Calculated properties

Formula & Symmetry & System & observed & Theory & Remark & Result \\
\hline
chalcopyrite CuInTe2 & - & using the r2SCAN-rVV10 relaxed structure & refractive index 3.4 (chalcopyrite) & r²SCAN with spin-orbit coupling & by independent particles and with the shift to HSE06's gap, at long wavelengths & refractive index 3.24; birefringence 0.0885 \\
Bi4Ge3O12 & I-43d & - & electronic permittivity 4.335 (cubic eulytite, single crystal, 300 K, IR reflectivity) & DFT-PBE & - & electronic permittivity 4.53 \\
hexagonal MgB2 & - & - & volume 9.68 Å³/atom (diffraction) & rVV10 & - & volume 9.6 Å³/atom \\
zinc-blende AlAs & F-43m & - & longitudinal speed of sound 5.7 km/s (approximate, derived from GaAs/AlAs superlattice line frequencies with elastic model, along growth axis, Raman folded acoustic phonons), Debye temperature 417 K (cubic, 300 K) & LAK & - & longitudinal speed of sound 6.16 km/s; transverse speed of sound 3.65 km/s; Debye temperature 417 K \\
Ti2InC & P63/mmc, no. 194 & - & - & DFT (r2SCAN) & - & volume 15.0 Å³/atom \\
1:2 ordered perovskite Ba3MgNb2O9 & - & using the r2SCAN-rVV10 relaxed structure & - & DFT (r2SCAN) & of the electrons alone, at long wavelengths & refractive index 2.12; birefringence 0.0323 \\
YSi2 & P6/mmm, no. 191 & - & volume 17.71 Å³/atom (diffraction) & DFT (r2SCAN) & - & volume 19.1 Å³/atom \\
MgCu2-type ZrV2 & - & - & volume 17.23 Å³/atom (diffraction) & vdW-DF2 & - & volume 17.4 Å³/atom \\